[DFT-r2SCAN] Ca2CdFeSn2 [P4/nmm, No. 129]: E_form = -0.41 eV per atom
[DFT-HSE06] RbBe2F5 [P321]: E_form = -3.34 eV per atom
[DFT-r2SCAN] MnRe3Th2 [P63/mmc, No. 194]: E_form = -0.12 eV per atom
[DFT-PBE] BiRbSn [P63mc, No. 186], ISPIN = 1: E_form = -0.28 eV per atom
[DFT-r2SCAN] calcium carbonate (CaCO3) [P212121, No. 19]: E_form = -2.42 eV per atom; vs experimental value: CaCO3 (calcite, R-3c): formation enthalpy = -1206.9 kJ/mol (298 K)
[DFT-r2SCAN] B2CSc [Pbam, No. 55]: E_form = -0.66 eV per atom
[DFT-r2SCAN] double perovskite LaMgNaO6W [C2/m, No. 12]: E_form = -2.91 eV per atom
[r2SCAN+rVV10] FeP2Th2 [P63/mmc, No. 194]: E_form = -1.22 eV per atom
[DFT-PBE] OSTi2 [P63/mmc, No. 194]: E_form = -1.78 eV per atom
[DFT-r2SCAN] GaLiO6Si2 [Pma2, No. 28]: E_form = -2.69 eV per atom
[DFT-PBE] L21 Fe2GaNb: E_form = -0.27 eV per atom
[DFT-r2SCAN] NiSc [Cmcm, No. 63]: E_form = -0.44 eV per atom; vs experimental value: NiSc (Pm-3m): formation enthalpy = -89.4 kJ/mol (powder, direct synthesis calorimetry)
[DFT-PBE] Co2Ga4Li [I4/mmm, No. 139]: E_form = -0.23 eV per atom
[r2SCAN+rVV10] O3-nickel(IV) oxide: E_form = -0.93 eV per atom
[HSE06+D3] CsF6W [R-3, No. 148]: E_form = -2.82 eV per atom; vs experimental value: CsF6W (phase not stated): formation enthalpy = -2253 kJ/mol (single crystal)
[r2SCAN+U+rVV10] β-sodium ferrite: E_form = -1.78 eV per atom; vs experimental value: formation enthalpy = -698.3 kJ/mol (orthorhombic, 298 K)
[r2SCAN+rVV10] C14Ni3Te6 [P-3, No. 147]: E_form = -0.06 eV per atom
[DFT-PBE] delta-rubidium lead triiodide: E_form = -1.02 eV per atom
[r2SCAN+rVV10] CdPo4SnTl2 [I-42m, No. 121]: E_form = -0.25 eV per atom
[DFT-r2SCAN] La8Se7 [Fm-3m, No. 225]: E_form = -2.07 eV per atom
[HSEsol] rock-salt calcium monotelluride [Fm-3m, No. 225]: E_form = -1.86 eV per atom; vs experimental value: formation enthalpy = -263.6 kJ/mol (B1, 298.15 K)
[DFT-r2SCAN] Cs2H6InK [Fm-3m, No. 225]: E_form = -0.22 eV per atom
[DFT-r2SCAN] B2GeMgO6 [P312, No. 149]: E_form = -2.38 eV per atom
[r2SCAN+U] Ba2CoTaO6 [I4/mmm]: E_form = -2.83 eV per atom
[DFT-PBE] B3MoY [Cmcm, No. 63]: E_form = -0.45 eV per atom
[DFT-r2SCAN] Ga4Ti2Y [I4/mmm, No. 139]: E_form = -0.61 eV per atom
[r2SCAN+U] Bi3Fe4O12Y [Pm, No. 6]: E_form = -1.83 eV per atom
[r2SCANh] Cu2CoO4 [P-1]: E_form = -0.89 eV per atom
[DFT-r2SCAN] F2K2O2Pb [I4/mmm, No. 139]: E_form = -2.01 eV per atom
[rev-vdW-DF2] ClISi [P-1, No. 2]: E_form = -0.47 eV per atom
[DFT-r2SCAN] Ca16Pd3SnO24 [P-1]: E_form = -2.61 eV per atom
[DFT-r2SCAN] Ba2LuSbO6 [Fm-3m], no spin: E_form = -2.96 eV per atom